Calculated properties

* PrCuGe (space group P-6m2, no. 187): r2SCAN V/N 21.4 Å3/atom
* Ba3Ho2O6 (space group I4/mmm): r2SCAN V/N 18.5 Å3/atom
* MgPd5Te (space group P4/mmm): r2SCAN V/N 16.9 Å3/atom
* Zr2TiN (space group Immm, no. 71): PBEsol V/N 16.4 Å3/atom
* Hf8C3N4 (space group C2/m, no. 12): r2SCAN V/N 12.7 Å3/atom
* Hg7Zn24SiSe32 (space group Cm, no. 8): HSEsol V/N 23.7 Å3/atom
* KNa2Au3Bi2 (space group R-3m, no. 166), spin-unpolarized: r2SCAN+rVV10 V/N 26.4 Å3/atom
* Tm9Fe10Ge10 (space group Immm, no. 71): r2SCAN V/N 17.4 Å3/atom [measured: volume 17.19 Å³/atom (diffraction)]
* double perovskite NaLa2IrO6: r2SCAN V/N 13.4 Å3/atom [measured: volume 13.35 Å³/atom (diffraction)]
* La2O (space group R-3m, no. 166): r2SCAN V/N 25.9 Å3/atom
* Ni21Sb2P6 (space group Fm-3m): r2SCAN V/N 11.5 Å3/atom
* PrCuSn (space group P63mc, no. 186): r2SCAN V/N 23.8 Å3/atom